{"formula": "monoclinic Sr2SiO4", "xc": "r2SCAN", "E_f [eV atom⁻¹]": -3.30, "measured": "formation enthalpy = -2329 kJ/mol, or -3.448 eV/atom (monoclinic)"}
{"formula": "triclinic CuMn2P3O12", "sg": "No. 2", "xc": "r²SCAN+U", "E_f [eV atom⁻¹]": -2.09}
{"formula": "orthorhombic SiS2", "sg": "Ibam", "xc": "r²SCAN+rVV10", "E_f [eV atom⁻¹]": -0.75, "measured": "formation enthalpy = -250 kJ/mol (298 K, thermochemical tables)"}
{"formula": "hexagonal Ni3MgGe2", "sg": "No. 194", "xc": "r2SCAN", "E_f [eV atom⁻¹]": -0.30}
{"formula": "tetragonal NiNa2H5", "sg": "No. 129", "xc": "r2SCAN", "E_f [eV atom⁻¹]": -0.17}
{"formula": "SrCo4(TeO3)4Cl2", "sg": "C2/c", "xc": "r²SCAN+U+rVV10", "E_f [eV atom⁻¹]": -1.43}
{"formula": "Hf2MoSi2", "sg": "P4/mbm", "xc": "r2SCAN", "E_f [eV atom⁻¹]": -0.82}
{"formula": "BaW2O6", "sg": "C2/m", "xc": "r2SCAN", "E_f [eV atom⁻¹]": -2.55}
{"formula": "cubic BiIrZr", "sg": "No. 216", "xc": "r²SCAN+rVV10", "E_f [eV atom⁻¹]": -0.78}
{"formula": "Mg5SeS4", "sg": "I4/mmm", "xc": "r2SCAN", "E_f [eV atom⁻¹]": -1.62}
{"formula": "monoclinic BaNaBS3", "sg": "No. 12", "xc": "r²SCAN+rVV10", "E_f [eV atom⁻¹]": -1.50}
{"formula": "tetragonal TiCu4S4", "sg": "No. 121", "xc": "r2SCAN", "E_f [eV atom⁻¹]": -0.73}
{"formula": "orthorhombic GaFe", "sg": "No. 53", "xc": "r2SCAN", "E_f [eV atom⁻¹]": -0.04}
{"formula": "monoclinic WMnYRbO6", "sg": "No. 4", "xc": "r²SCAN+U", "E_f [eV atom⁻¹]": -2.67}
{"formula": "rhombohedral La5Sb4S", "sg": "No. 166", "xc": "r2SCAN", "E_f [eV atom⁻¹]": -1.69}
{"formula": "orthorhombic NiPr2", "sg": "No. 62", "case": "spin-unpolarized", "xc": "r2SCAN", "E_f [eV atom⁻¹]": -0.17}
{"formula": "cubic Mn23Lu6", "sg": "No. 225", "xc": "r2SCAN", "E_f [eV atom⁻¹]": -0.11}
{"formula": "orthorhombic AlLi5Cl8", "sg": "No. 65", "xc": "r2SCAN", "E_f [eV atom⁻¹]": -1.99}
{"formula": "rhombohedral InGd3O6", "sg": "No. 148", "xc": "r2SCAN", "E_f [eV atom⁻¹]": -3.26}
{"formula": "cubic MnCu4Se4", "sg": "No. 215", "xc": "r2SCAN", "E_f [eV atom⁻¹]": -0.32}
{"formula": "trigonal NaSbTeO6", "sg": "No. 163", "xc": "r2SCAN", "E_f [eV atom⁻¹]": -1.47}
{"formula": "tetragonal ZnY4Se3", "sg": "No. 139", "xc": "r2SCAN", "E_f [eV atom⁻¹]": -1.64}
{"formula": "tetragonal RhMn2", "sg": "No. 139", "xc": "r2SCAN", "E_f [eV atom⁻¹]": -0.40}
{"formula": "cubic perovskite SnSrO3", "xc": "r2SCAN", "E_f [eV atom⁻¹]": -2.45}